Calculated properties

Crystal & Symmetry & Case & Theory & Remark & Result & experiment \\
\hline
MnLaAsO6 & P312, trigonal & - & HSE & - & largest local spin magnetic moment μ_spin 2.727 μ_B & - \\
CaAg4Sb2 & R-3m, rhombohedral & - & r²SCAN & - & crystallographic density Dx 7.586 g/cc; avg. NN distance rNN 2.880 Å; lattice parameter along the a axis 4.716 Å; unit-cell edge length c 24.38 Å; mean first-shell distance at the Ag site 2.982 Å & - \\
chalcopyrite copper aluminum diselenide & - & +2.25% uniaxial deformation along [110] & HSE & - & lattice parameter along the a axis 5.702 Å; unit-cell edge length c 10.89 Å; crystallographic density Dx 4.660 g/cc; avg. NN distance rNN 2.414 Å; shortest Se nearest-neighbour distance 2.402 Å; longest Se–neighbour distance in the first coordination sphere 2.468 Å & unstrained CuAlSe2 (chalcopyrite, I-42d): a = 5.617, c = 10.92 Å (298 K), density 4.7 g/cm³ \\
HfPdNi & I4mm & - & r²SCAN & - & volume 15 Å³/atom & - \\
ZrV2N3 & R32 & on the lattice of ZrNb2N3 & GGA-PBEsol & - & total magnetic moment per atom 0.1 μB/atom & - \\
ScBaTe3 & C2/m, monoclinic & - & PET-OMat-S (machine-learned potential) & doubtful: it relaxed to a cell whose proportions differ from the given one's by over 8% & G_Hill 11.61 GPa; VRH Young's modulus 29.96 GPa; Voigt-Reuss-Hill Poisson ratio ν_VRH 0.291; vL (polycrystal) 2.872 km s⁻¹; vt (polycrystal) 1.560 km s⁻¹; Debye temperature ΘD from the average sound velocity 152.4 K & - \\
Sn2Cu & I4/mcm, tetragonal & fixed AgSn2 cell & r²SCAN & - & calculated band gap 0.0 eV & - \\
CaYPt2 & P4/mmm & -1.5% uniaxial strain along [001] & HSE & without LO-TO splitting & maximum zone-center phonon frequency (no LO-TO splitting) 236 1/cm & - \\
Pt2Ta5Ti & P-4m2, tetragonal & - & LAK & - & formation energy from the elements -0.5 eV per atom & - \\
MgCd2Bi2 & P-3m1 & - & r²SCAN & - & volume 29 Å³/atom & - \\
Sb3GaP4 & P3m1, trigonal & fixed In3GaP4 cell & HSE & - & calculated band gap 0.0 eV & - \\
ScSb (scandium antimonide) & P63/mmc, hexagonal & at p = 1 GPa & GGA-PBEsol & - & electronic DOS in a window of about ±0.2 eV centered on the Fermi energy 0.243 states/eV per atom; avg. Fermi velocity vF 5.110 10⁵ m/s; direction-averaged Drude plasma frequency 2.778 eV; unscreened plasma energy in the basal plane 2.981 eV; Drude plasma frequency for light polarized along c 2.318 eV; product of resistivity and electron mean free path, averaged over directions 38.39 10⁻¹⁶ Ω m² & - \\
CdZn3S4 & Amm2 & -0.8% biaxial strain in the (001) plane & DFT-LDA & - & calculated lowest direct band-gap energy E_dir 1.602 eV & Cd0.25Zn0.75S (alloy, P63mc): band gap 3.2 eV (film, optical absorption) \\
ZnPdY4 & P4/mmm, tetragonal & - & HSE & - & electronic DOS in a window of about ±0.2 eV centered on the Fermi energy 0.652 states/eV per atom; G_Hill 31.97 GPa; VRH Young's modulus 80.78 GPa; C11 108.2 GPa; C12 38.51 GPa; C13 36.25 GPa & - \\
Hf2N2Te & Immm, orthorhombic & - & TPSS & doubtful: it includes the strain energy of another functional's geometry & formation energy from the elements -1.5 eV per atom & - \\
InGaAl2P4 & Cm & -1.5% biaxial strain in the (001) plane & GGA-PBEsol & - & static k value 12 & - \\